First-principles data

PBE predicts that H₂InFeO₄ [Pm, No. 6] (remark: not the ground state) has a formation energy of -1.2 eV atom⁻¹.
TPSS gives YScAuGa [P-43m] (remark: doubtful: it includes the strain energy of another functional's geometry) a formation energy of -0.7 eV atom⁻¹.
LDA predicts that In₂GaAlO₆ [P6̄m2, No. 187] has a formation energy of -2.3 eV atom⁻¹.
LDA predicts that HCoS₂ [Cmcm, No. 63] has a formation energy of -0.5 eV atom⁻¹.
PBE+D3 gives K₂Cd₃Ga₃ [R3m, No. 160] (remark: doubtful: it includes the strain energy of another functional's geometry) a formation energy of 0.0 eV atom⁻¹.
LDA predicts that NiAg₂ [Immm, No. 71] has a formation energy of 0.2 eV atom⁻¹.
MACE-MPA-0 (machine-learned potential) predicts that YScTaNbO₈ [P2, No. 3] has a formation energy of -3.3 eV atom⁻¹.
PET-OMat-S (machine-learned potential) gives Mn₃PtRu₂Sb₃ [P3m1, No. 156] a formation energy of -0.1 eV atom⁻¹.
PBE gives Tl5Sb4Bi [I-4m2] a formation energy of 0.1 eV atom⁻¹.
LDA gives CsLiO [P6₃/mmc, No. 194] a formation energy of -1.5 eV atom⁻¹.
r2SCAN+rVV10 predicts that Zr₄MgGeC₂ [P6̄m2, No. 187] (remark: doubtful: it includes the strain energy of another functional's geometry) has a formation energy of -0.8 eV atom⁻¹.
PBE+U predicts that La₃Fe₅TiO₁₄ [P321, No. 150] has a formation energy of -2.7 eV atom⁻¹.
SevenNet-l3i5 (machine-learned potential) predicts that KNaTa₂S₆ [P4/mmm, No. 123] has a formation energy of -0.9 eV atom⁻¹.
r2SCAN+rVV10 gives ordered In₀.₅Ga₀.₅Se [Cm, No. 8] (remark: doubtful: it includes the strain energy of another functional's geometry) a formation energy of -0.6 eV atom⁻¹.
MACE-MPA-0+D3(BJ) (machine-learned potential) gives hafnium orthosilicate [I4₁md, No. 109] a formation energy of -3.2 eV atom⁻¹. In experiments on HfSiO4 (I41/amd), the formation enthalpy is -2050 kJ/mol (powder, 298 K, drop solution calorimetry).
r2SCAN gives ordered Sb₂Se₀.₇₅Te₀.₂₅ [P3m1, No. 156] (remark: doubtful: it includes the strain energy of another functional's geometry) a formation energy of -0.1 eV atom⁻¹.
PBEsol predicts that Sc4InN5 [R-3m] has a formation energy of -1.6 eV atom⁻¹.
PBE gives Ag₃Bi₂AsSe₆ [P3̄m1, No. 164] a formation energy of -0.2 eV atom⁻¹.
rVV10 gives SrCePdO4 [I4mm] (remark: doubtful: it includes the strain energy of another functional's geometry) a formation energy of -2.3 eV atom⁻¹.
PBEsol gives ordered AlP₀.₈As₀.₂ [R3m, No. 160] (remark: doubtful: it includes the strain energy of another functional's geometry) a formation energy of -0.5 eV atom⁻¹.
rev-vdW-DF2 gives HfTiS4 [P3m1] a formation energy of -1.6 eV atom⁻¹.
vdW-DF-cx gives GaInO₃ [Cm, No. 8] a formation energy of -1.7 eV atom⁻¹.
PW91 gives a freestanding sheet of germanium(IV) selenide a formation energy of -0.1 eV atom⁻¹.
PBEsol gives SnO2 [P6222] (remark: doubtful: it includes the strain energy of another functional's geometry) a formation energy of -1.3 eV atom⁻¹. Experimentally, SnO2 (tetragonal, P42/mnm) has a formation enthalpy of -577.6 kJ/mol (298.15 K).